Simulation summary

SevenNet-l3i5 (machine-learned potential) gives NaAuC2N2 (R-3) a volume of 18.3 Å³ per atom.
GGA-PBEsol gives Fe4Se3Te (Pmm2) (+1% biaxial strain in the (001) plane) a volume of 15.6 Å³ per atom.
Stillinger-Weber (force field) predicts that CdHgSTe (P3m1) (+0.5% [0001] uniaxial strain) has a volume of 29.2 Å³ per atom.
PET-MAD-S 1.6 (machine-learned potential) predicts that LiCuIn₂Te₄ (I4̄) (ε_biax = +1% in the (001) plane) has a volume of 31.8 Å³ per atom.
r²SCAN predicts that IrGe (Pnma) (ε_biax = +1% in the (001) plane) has a volume of 15.8 Å³ per atom. Experiment gives unstrained IrGe (Pnma) a volume of 15.37 Å³/atom (diffraction).
r²SCAN gives HgZnSeTe (P3m1) a volume of 29.0 Å³ per atom.
LDA predicts that calcium zirconium oxide (P3m1) has a volume of 12.1 Å³ per atom. Experiment gives CaZrO3 (Pm-3m) a volume of 12.99 Å³/atom (diffraction).
GGA-PBEsol predicts that Pt₃Cd₃Sn₂ (Pm) (+1% [001] uniaxial strain) has a volume of 19.2 Å³ per atom.
GGA-PBEsol gives hexagonal diamond elemental silicon (-1.2% [11̄00] uniaxial strain) a volume of 19.9 Å³ per atom. As measured, unstrained Si (Fd-3m) has a volume of 20.02 Å³/atom (diffraction).
PET-OMAD-S+D3(BJ) (machine-learned potential) predicts that beta-Si3N4 (P63/m) (+0.75% uniaxial strain along [0001]) has a volume of 10.4 Å³ per atom. As measured, unstrained Si3N4 (P63/m) has a volume of 10.40 Å³/atom (295 K, diffraction).
GGA-PBE gives cobalt monoselenide (P6₃/mmc) a volume of 14.7 Å³ per atom. Measurements on it find a volume of 15.12 Å³/atom (diffraction).
optB88-vdW predicts that SnPtSe₄ (C2/m) has a volume of 24.8 Å³ per atom.